Task: estimate the MACE-MPA-0 (machine-learned potential) result for MnFePtNi (Pmmm).
Answer: shear modulus (Hill average) 89.63 GPa, Young's modulus (Hill average) 231.1 GPa, Poisson's ratio (Hill average) 0.289, longitudinal speed of sound in a polycrystal 5.119 km/s, transverse speed of sound in a polycrystal 2.787 km/s and elastic Debye temperature 392.5 K

Task: estimate the MACE-MPA-0 (machine-learned potential) result for ordered Cd$_{0.5}$Hg$_{0.5}$S$_{0.5}$Se$_{0.5}$ (P3m1).
Answer: shear modulus (Hill average) 12.83 GPa, Young's modulus (Hill average) 35.02 GPa, elastic constant C11 60.07 GPa, elastic constant C12 37.18 GPa, elastic constant C13 29.88 GPa and elastic constant C33 73.55 GPa

Task: estimate the PET-OMat-S (machine-learned potential) result for MoFeGa2Ge2 (P-4m2).
Answer: shear modulus (Hill average) 36.00 GPa, Young's modulus (Hill average) 97.52 GPa, elastic constant C11 122.6 GPa, elastic constant C12 96.66 GPa, elastic constant C13 88.32 GPa and elastic constant C33 253.4 GPa

Q: What does PET-OMAD-S+D3(BJ) (machine-learned potential) give for cubic calcium titanium oxide?
A: The shear modulus (Hill average) is 112.1 GPa, the Young's modulus (Hill average) is 281.0 GPa, the elastic constant C11 is 376.8 GPa, the elastic constant C12 is 96.70 GPa and the elastic constant C44 is 96.52 GPa.
When CaTiO3 (perovskite, Pnma) is measured, the shear modulus is 104 GPa.

Task: estimate the PBE result for ordered InP$_{0.5}$Sb$_{0.5}$ (P$\bar{4}$m2) (remark: doubtful).
Answer: shear modulus (Hill average) 22.09 GPa, Young's modulus (Hill average) 57.09 GPa, elastic constant C11 76.84 GPa, elastic constant C12 25.38 GPa, elastic constant C13 34.70 GPa and elastic constant C33 68.08 GPa

Q: What does PET-OMat-S (machine-learned potential) give for SrAs$_2$O$_6$ (P$\bar{3}$1m) (at the lattice parameters of CaAs$_2$O$_6$)?
A: The shear modulus (Hill average) is 69.03 GPa, the Young's modulus (Hill average) is 180.1 GPa, the elastic constant C11 is 320.4 GPa, the elastic constant C12 is 138.0 GPa, the elastic constant C13 is 93.97 GPa and the elastic constant C33 is 173.9 GPa.

Q: What does RPBE give for STO (Pm$\bar{3}$m) (at the lattice parameters of SrMnO$_3$)?
A: The shear modulus (Hill average) is 127.7 GPa, the Young's modulus (Hill average) is 318.3 GPa, the elastic constant C11 is 383.8 GPa, the elastic constant C12 is 121.5 GPa and the elastic constant C44 is 125.5 GPa.
Experimentally, unstrained SrTiO3 (Pm-3m) has a Young's modulus of 267 GPa, a C12 of 102 GPa (single crystal) and a C44 of 123.6 GPa (single crystal, 293 K, ultrasonic). Experimentally, unstrained SrTiO3 (cubic perovskite, Pm-3m) has a shear modulus of 117 GPa and a C11 of 311.6 GPa (single crystal, 295 K, resonant ultrasound spectroscopy).

Q: What does MACE-MPA-0 (machine-learned potential) give for SrCaNb2O6 (P4/mmm)?
A: The shear modulus (Hill average) is 68.16 GPa, the Young's modulus (Hill average) is 181.7 GPa, the elastic constant C11 is 353.7 GPa, the elastic constant C12 is 97.74 GPa, the elastic constant C13 is 93.84 GPa and the elastic constant C33 is 354.5 GPa.

Task: estimate the PET-OMAD-S (machine-learned potential) result for zinc silicon nitride (R3m).
Answer: shear modulus (Hill average) 92.04 GPa, Young's modulus (Hill average) 236.2 GPa, elastic constant C11 327.4 GPa, elastic constant C12 112.9 GPa, elastic constant C13 97.47 GPa and elastic constant C33 363.5 GPa

Q: What does LDA give for HgH2 (P42/mnm)?
A: The shear modulus (Hill average) is 9.17 GPa, the Young's modulus (Hill average) is 24.35 GPa, the elastic constant C11 is 27.23 GPa, the elastic constant C12 is 22.53 GPa and the elastic constant C13 is 18.15 GPa.

Q: What does MACE-MPA-0 (machine-learned potential) give for NbWTaSi$_6$ (Fmm2)?
A: The shear modulus (Hill average) is 150.7 GPa and the Young's modulus (Hill average) is 372.1 GPa.

Task: estimate the PBE result for rock-salt CaO (Fm-3m).
Answer: shear modulus (Hill average) 78.47 GPa, Young's modulus (Hill average) 190.1 GPa, elastic constant C11 213.9 GPa, elastic constant C12 57.72 GPa and elastic constant C44 78.73 GPa
When it is measured, the shear modulus is 74 GPa (single crystal, 273 K), the Young's modulus is 200 GPa (ceramic), the C11 is 223 GPa (NaCl type, single crystal, 298 K, adiabatic), the C12 is 57.7 GPa (lime, single crystal, 298 K) and the C44 is 81 GPa (NaCl type, single crystal, 298 K, adiabatic).